Simulation summary

At the DFT-PBE level, CsRbBr2 (P-3m1, trigonal) shows a volume of 46.7 Å³ per atom.
According to WC, half-Heusler HfCoBi has a calculated smallest direct gap of 1.304 eV.
According to PET-OMat-S+D3(BJ) (machine-learned potential), Ba3SrNb2O9 (P63/mmc) (-1.5% biaxial strain in the (0001) plane) has an energy relative to the unstrained cell of 4.140 meV/atom and a mean in-plane stress, positive in tension of -2.689 GPa.
At the DFT-PBEsol level, BAlNSb (Pmm2, orthorhombic) shows a lattice constant a of 2.757 Å, a lattice constant b of 3.779 Å, a lattice constant c of 5.553 Å, a density of 4.983 g/cm³, a mean distance to the nearest neighbour of 1.887 Å and a shortest distance from N to its first shell of neighbours of 1.562 Å.
At the DFT-PBEsol level, MoRu2Al (Fm-3m, cubic) shows a lattice constant a of 6.055 Å, a density of 9.724 g/cm³, a mean distance to the nearest neighbour of 2.622 Å, a shortest distance from Ru to its first shell of neighbours of 2.622 Å and a longest distance from Ru to its first shell of neighbours of 2.622 Å.
At the HSE06@PBE level, HfSiC2 (P6_3mc, hexagonal) (+0.5% biaxial strain parallel to (10-10)) shows a calculated band gap of 1.73 eV.
At the DFT-PBE level, Sc3P2 (P4/m) (-1% biaxial strain in the (001) plane) shows a density of states within about 0.4 eV of the Fermi level of 0.834 states/eV per atom, an energy relative to the unstrained cell of 2.501 meV/atom and a mean in-plane stress, positive in tension of -2.007 GPa.
According to DFT-PBE, trigonal Te has a calculated smallest direct gap of 0.417 eV. In the lab, it shows a band gap of 0.34 eV (300 K).
At the PET-OMAD-S (machine-learned potential) level, CoAuNi2Si4 (Pm, monoclinic) (-3% biaxial strain in (001), no Poisson relaxation) shows an energy relative to the unstrained cell of 31.26 meV/atom and a mean in-plane stress, positive in tension of -14.20 GPa.
At the DFT-PBEsol level, SrBiO2I (Cmcm, orthorhombic) (uniaxially strained by -0.5% along [100]) shows a longest distance from Sr to its first shell of neighbours of 2.463 Å and a mean transverse strain of 0.139 %.
At the DFT-PBEsol level, Cd2LaTaN4 (I-4m2, tetragonal) (under an applied pressure of 6 GPa) shows a lattice constant a of 4.502 Å, a lattice constant c of 10.63 Å, a density of 9.263 g/cm³ and a mean distance to the nearest neighbour of 2.188 Å.
At the DFT-PBEsol level, K2PtF4 (I4/mmm) shows a formation energy of -1.90 eV per atom.
At the vdW-DF2 level, GaSb-I (+4.5% biaxial strain parallel to (001)) (remark: without LO-TO splitting) shows a highest zone-center phonon frequency of 166 cm⁻¹. In the lab, GaSb (F-43m) shows a highest zone-centre phonon of 226 cm⁻¹ (by Raman scattering, on a bulk sample).
According to PET-OMat-S+D3(BJ) (machine-learned potential), Sc2BiAlO6 (R3, rhombohedral) (under +2.25% shear between [11-20] and [0001]) has an energy relative to the unstrained cell of 1.398 meV/atom and a shear stress of 1.643 GPa.
According to PW91, rock-salt YS has an elastic constant C44 of 22.59 GPa, a Poisson's ratio (Hill average) of 0.303, a longitudinal speed of sound in a polycrystal of 5.663 km/s, a transverse speed of sound in a polycrystal of 3.011 km/s and an elastic Debye temperature of 362.3 K. Experiment gives it a C44 of 30 GPa, a Poisson's ratio of 0.284 (NaCl type, polycrystal), a longitudinal speed of sound of 5.79 km/s (from the elastic constants, on a single crystal), a transverse speed of sound of 3.18 km/s (from the elastic constants, on a single crystal) and a Debye temperature of 387 K (NaCl structure, from elastic constants, from measured elastic constants).
According to HSE06@PBE, Mg2HfSnO6 (P4/mmm, tetragonal) has a calculated band gap of 2.24 eV.
According to WC, AgCuS (Cmcm) (remark: doubtful: the gap is so narrow that the bands may be crossed or inverted) has a calculated smallest direct gap of 0.293 eV. Experiment gives AgCuS (room-temperature orthorhombic (beta), Cmc21) a band gap of 0.9 eV (optical diffuse reflectance).
According to DFT-PBEsol, CsNbO3 (P4mm, tetragonal) has a calculated band gap of 1.53 eV.
According to HSE06@PBE, ZnMgSSe (P3m1) (at 1.5 GPa) has a calculated band gap of 3.11 eV.
According to DFT-PBE, CePtSi2 (Cmcm, orthorhombic) (+0.5% biaxial strain parallel to (100)) has a net magnetic moment of 0.10 μB per atom.
According to rigid-ion Morse (force field), MgTiO3 (R3m, rhombohedral) has a lowest optical phonon at the zone centre (negative if imaginary) of 95.02 cm⁻¹.
According to DFT (r2SCAN), Ti7CoSi8 (Pm) has a calculated band gap of 0.00 eV.
At the PBE+U level, EuFeC4 (Pbam) shows a volume of 10.6 Å³ per atom.
According to PW91, Pd4Co2Si3 (Amm2, orthorhombic) (antiferromagnetic order between adjacent (010) planes) has a density of states within about 0.2 eV of the Fermi level of 0.652 states/eV per atom and a largest spin moment on one atom of 0.001 μB.
According to DFT-PBE, Zn3SSeTe (P3m1, trigonal) (+1.5% biaxial strain parallel to (11-20)) has an energy relative to the unstrained cell of 3.038 meV/atom and a mean in-plane stress, positive in tension of 1.533 GPa.
At the DFT (r2SCAN) level, Hf3TaTi2N6 (C2/m, monoclinic) (-4.5% biaxial strain parallel to (001)) shows a lattice constant a of 9.428 Å, a lattice constant b of 4.224 Å, a lattice constant c of 6.475 Å, a density of 12.17 g/cm³, a mean distance to the nearest neighbour of 2.113 Å and a shortest distance from Hf to its first shell of neighbours of 2.112 Å.
At the PBE+D3 level, Al2B2N3P (Pmm2) shows a volume of 13.6 Å³ per atom.
According to DFT-PBEsol, In2PSb (R3m, rhombohedral) (under an applied pressure of 2 GPa) has a volume of 28.8 Å³ per atom.
According to PBE+D3, Zn3Cd4SeTe6 (Cm, monoclinic) has a mean electron effective mass of 0.07 electron masses.
At the r²SCAN+D3(BJ) level, BiSbTe3 (Cm, monoclinic) shows a formation energy of -0.20 eV per atom.
At the PBE+U level, BaSr3Cr4O12 (P1) shows a net magnetic moment of 0.40 μB per atom.
According to MACE-MPA-0 (machine-learned potential), TaTiN2 (P-6, hexagonal) has a volume of 10.7 Å³ per atom.